Simulation summary

monoclinic B4As3Sb (No. 8) | GGA-PBEsol (remark: without LO-TO splitting) | highest Γ-point phonon frequency 703 cm-1
Co2Si (Fm-3m) | GGA-PBE | mean atomic volume 12.2 A^3/atom [measured: Co2Si (Pnma): volume = 10.89 Å³/atom (diffraction)]
trigonal Pb2CrSe2Te (No. 156) | MACE-MPA-0 (machine-learned potential) (remark: doubtful: it relaxed to a cell whose proportions differ from the given one's by over 8%) | elastic constant C44 32.14 GPa
cubic aluminum nitride (No. 216), (111) plane strained biaxially by -1% | DFT-LDA | calculated minimum direct energy gap 4.263 eV [measured: AlN (F-43m): smallest direct gap = 5.93 eV (film, spectroscopic ellipsometry)]
KBaI3 (R-3) | r²SCAN | E_form -2.04 eV atom⁻¹
orthorhombic SiC (silicon carbide) (No. 51) | PET-OMAD-S (machine-learned potential) (remark: doubtful: it relaxed to a cell whose proportions differ from the given one's by over 8%) | mean atomic volume 10.6 A^3/atom [measured: SiC (R3m): volume = 10.36 Å³/atom (diffraction)]
monoclinic TaWCrAsP2 (No. 8) | MACE-MPA-0 (machine-learned potential) | mean atomic volume 14.8 A^3/atom
SrCaO2 (P-6m2) | GGA-PBE | electron effective mass 0.75 mₑ
InGaSe2, 2D sheet | HSE03 | calculated electronic band gap 2.05 eV
wurtzite indium phosphide | GW (G0W0 from PBEsol) | calculated minimum direct energy gap 0.921 eV [measured: InP (P63mc): band gap = 1.42 eV (nanostructure, 300 K, photoluminescence)]
Pb2ZrSnO6 (Pmm2) | GGA-PBE | hole effective mass m_h* harmonically averaged over directions 0.607 mₑ
Pt5InSi (P4/mmm) | DFT-LDA | calculated electronic band gap 0.00 eV